We ran r²SCAN+D3(BJ)-ATM on AgSbS2 in Pnma and found that its E_f is -0.30 eV/atom. Experimentally, AgSbS2 (phase not stated) has a formation enthalpy of -103 kJ/mol (298 K, EMF). We ran HSE06 hybrid DFT on InAl3P2As2 in No. 160 (biaxially strained by +2% in the (0001) plane, cell otherwise fixed) and found that its calculated electronic band gap is 2.12 eV. We ran HSE06 hybrid DFT on WAlS4 in No. 65 (under +5.4% shear between [100] and [001]) (remark: without LO-TO splitting) and found that its highest optical phonon frequency at Γ is 481 cm^-1. We ran AK13 on wolframite-type scandium orthotantalate and found that its calculated E_g^dir is 4.542 eV. We ran r2SCAN meta-GGA on CsZnBiBr6 in No. 149 (same cell size and shape as CsCdBiBr6) and found that its calculated electronic band gap is 3.70 eV. We ran MACE-MPA-0 (machine-learned potential) on tricobalt nitride in No. 182 (uniaxially strained by +1.5% along [0001]) (remark: without LO-TO splitting) and found that its highest optical phonon frequency at Γ is 433 cm^-1. We ran OFR2 on Ga3BN2P2 in P-4m2 and found that its electron band mass is 0.14 m_0. We ran DFT (PBEsol) on KZnP in P63/mmc (remark: doubtful: two programs disagree under PBEsol) and found that its average κ_L at 300 K is 6.127 W/(m·K), its κ_lat ⊥ c at 300 K is 8.027 W/(m·K) and its Tr(κ_L)/3 at 300 K with zero isotopic mass variance is 6.409 W/(m·K). When Hf4Al in I4/m is calculated with HISS, the mean atomic volume is 21.3 Å³/atom. When InAl3Sb2As2 in No. 8 is calculated with HSE06 hybrid DFT, the mean atomic volume is 27.3 Å³/atom. When TaIrRhZn in No. 119 is calculated with r2SCAN meta-GGA, the DOS within ~0.2 eV of E_F is 0.271 states/eV per atom and the average Fermi velocity is 7.453 10⁵ m/s. We ran r²SCAN+rVV10 on Ti3Mn in No. 71 (at 1.5 GPa) and found that its mean atomic volume is 14.9 Å³/atom. When Hf4PbGeAs6 in No. 121 is calculated with rMS-RPBEl, the calculated electronic band gap is 0.00 eV. We ran DFT (PBEsol) on lithium tetraselenophosphate in No. 31 and found that its lowest Γ-point phonon frequency excluding acoustic modes (imaginary reported as negative) is 34.85 cm^-1, its average high-frequency dielectric constant is 5.223 and its orientationally averaged refractive index in the long-wavelength limit is 2.285. We ran PET-OMat-S (machine-learned potential) on half-Heusler NbIrGe in No. 216 (uniaxially strained by +3% along [111]) and found that its strain energy per atom is 11.09 meV per atom and its uniaxial stress (tension positive) is 6.475 GPa. When GaAl2N3 in No. 157 is calculated with r2SCAN meta-GGA, the calculated electronic band gap is 3.95 eV. As measured, GaAl2N3 (alloy, P63mc) has a band gap of 4.87 eV (film, optical transmittance and reflectance).